First-principles data

At the GGA-PBEsol level, TaTe4 in P4/mcc (-1.2% biaxial strain in the (001) plane) shows a unit-cell parameter a of 6.410 Å, a cell length c of 6.790 Å, a mass density of 8.231 g/cm^3, an average distance from each atom to its closest neighbor of 2.856 Å, a shortest Te–neighbor distance in the first coordination shell of 2.856 Å and a maximum distance from Te to its first-shell neighbors of 3.249 Å. Experiment gives unstrained TaTe4 (P4/mcc) a = 6.51, c = 6.81 Å (powder X-ray diffraction).
According to GGA-PBEsol, Ba2TaIrO6 in P4/mmm (+4.5% biaxial strain in the (001) plane) has a volume per atom of 14 Å³/atom.
At the GGA-PBE level, Sr3TiRuO7 in I4mm (remark: doubtful) shows a total magnetic moment per atom of 0.1 μ_B/atom.
According to r²SCAN, Al₃As₂Sb in I4̄m2, no. 119 has an orientationally averaged effective hole mass (harmonic average) of 0.241 m_e.
At the MACE-MPA-0 (machine-learned potential) level, Co₃Cu in C2/m, no. 12 shows a volume per atom of 11 Å³/atom.
According to rev-vdW-DF2, ReAsF in P6̄m2, no. 187 has a DOS within ~0.2 eV of EF of 0.749 states/eV per atom.
According to GLLB-SC, Si₈CGe₇ in C2, no. 5 (+1.5% (001) biaxial strain) has an orientationally averaged effective hole mass (harmonic average) of 0.197 m_e.
At the PET-OMat-S (machine-learned potential) level, NiCoB₂ in Pmn2₁, no. 31 shows an E_f of -0.3 eV atom⁻¹.
According to GGA-PBEsol, Nb₂Ti₆Si₇Ge in Pmmm, no. 47 (strained +0.75% in shear between [100] and [010]) has a DOS within ~0.4 eV of EF of 0.601 states/eV per atom, a strain-induced change in total energy of 0.186 meV per atom and a shear stress of 0.562 GPa.
According to MACE-MPA-0 (machine-learned potential), AuAgPb₂ in Fm3̄m, no. 225 (remark: without LO-TO splitting) has a top zone-centre optical mode of 67 cm^-1.
According to HSE06, BaSn₂O₃ in P4/nmm, no. 129 has a calculated band-gap energy of 0.0 eV.
At the GGA-PBE level, MgZnO₂ in Pmn2₁, no. 31 shows a volume per atom of 12 Å³/atom.
According to rev-vdW-DF2, WMo2S6 in P3m1 has a unit-cell parameter a of 3.171 Å, a cell length c of 18.45 Å, a mass density of 5.871 g/cm^3 and an average distance from each atom to its closest neighbor of 2.412 Å.
At the r²SCAN level, AlGa₃N₄ in Imm2, no. 44 (remark: doubtful: it includes the strain energy of another functional's geometry) shows an E_f of -0.5 eV atom⁻¹.
According to LDA, an isolated sheet of gallium(II) sulfide (GaS) (isotropic in-plane strain of +4.8%) has a conduction band minimum below the vacuum level of 4.3 eV.
At the vdW-DF level, GeBi2SeTe3 in R3m (remark: doubtful: the gap is so narrow that the bands may be inverted) shows a conduction-band effective mass of 0.60 m_e.
According to SCAN, rock-salt hafnium carbide in Fm3̄m, no. 225 has a volume per atom of 12 Å³/atom.
According to GGA-PBE, K₂MgSnF₆ in C2/m, no. 12 has a Debye temperature ΘD from the average sound velocity of 298.1 K.
At the PBE+D3(BJ) level, Ca₂Sb₂Te₅ in P3̄m1, no. 164 shows a calculated band-gap energy of 0.4 eV.
According to GGA-PBEsol, cementite-type Cr₃C has an E_f of -0.2 eV atom⁻¹.
At the GGA-PBEsol level, Pt₂AgCu₅ in Cmmm, no. 65 (-1.5% (010) biaxial strain) (remark: doubtful) shows a DOS within ~0.2 eV of EF of 0.378 states/eV per atom.
According to SevenNet-l3i5 (machine-learned potential), ZrWAl₆ in C2/m, no. 12 has a lowest optical-branch frequency at the BZ center (negative for an imaginary mode) of 95.85 cm^-1.
At the r2SCAN+rVV10 level, Si₃Ge₃N₈ in Cc, no. 9 (strained +3.6% in shear between [001] and [010]) shows a conduction-band effective mass of 0.38 m_e.
At the r2SCAN+D3(BJ) level, Bi₂SeTe₂ in R3m, no. 160 shows an E_f of -0.3 eV atom⁻¹. In the lab, Bi2SeTe2 (R-3m) shows a formation enthalpy of -112 kJ/mol.